DFT results

Q: What does DFT-HSE06 give for neutral chlorine on the bromine site (Cl<sub>Br</sub>) (site 1 of 2) in trigonal Br1 Cl2 Li3 (P3m1) (36-atom cell)?
A: The theoretical widest gap near the Fermi level is 6.238 eV and the theoretical gap between filled and empty levels is 6.238 eV.

Task: estimate the DFT-HSE06 result for trigonal ordered Ge<sub>0.25</sub>Si<sub>0.75</sub> (P-3m1).
Answer: theoretical widest gap near the Fermi level 0.991 eV and theoretical gap between filled and empty levels 0.991 eV

Q: What does PBE0@PBE give for a neutral missing oxygen atom (V<sub>O</sub>) (site 1 of 3) in orthorhombic ordered Ge<sub>0.75</sub>Si<sub>0.25</sub>O<sub>2</sub> (Immm) (36-atom cell)?
A: The theoretical widest gap near the Fermi level is 3.786 eV and the theoretical gap between filled and empty levels is 3.786 eV.

Task: estimate the DFT-PBEsol result for a neutral Te-on-Se antisite (site 1 of 2) in CsRbTeSe4 (Cm) (28-atom cell).
Answer: theoretical widest gap near the Fermi level 0.720 eV and theoretical gap between filled and empty levels 0.720 eV

As measured, unstrained AlN (wurtzite, P63mc) has a band gap of 6.2 eV (300 K, direct).
Q: What does DFT-HSE06 give for wurtzite AlN (under -0.5% of biaxial strain in the (0001) plane)?
A: The theoretical widest gap near the Fermi level is 5.663 eV and the theoretical gap between filled and empty levels is 5.663 eV.

Q: What does DFT-PBEsol give for Ga substituting for Cd in spinel CdCr2O4 (Fd-3m) (1 in 4) (remark: doubtful: the moment doesn't fit the electron count, so bands are partly filled on this k-mesh)?
A: The theoretical widest gap near the Fermi level is 0.484 eV and the theoretical gap between filled and empty levels is 0.000 eV.

In experiments on undoped ZrO2 (P21/c), the band gap is 5.5 eV.
Q: What does HSE06@PBE give for neutral interstitial oxygen (O<sub>i</sub>) in rutile-type ZrO<sub>2</sub> (24-atom cell)?
A: The theoretical widest gap near the Fermi level is 5.632 eV and the theoretical gap between filled and empty levels is 5.632 eV.

In the lab, GaF3 (R-3c) shows a band gap of 9.8 eV.
Q: What does HSE06@PBE give for α-GaF<sub>3</sub>?
A: The theoretical widest gap near the Fermi level is 6.829 eV and the theoretical gap between filled and empty levels is 6.829 eV.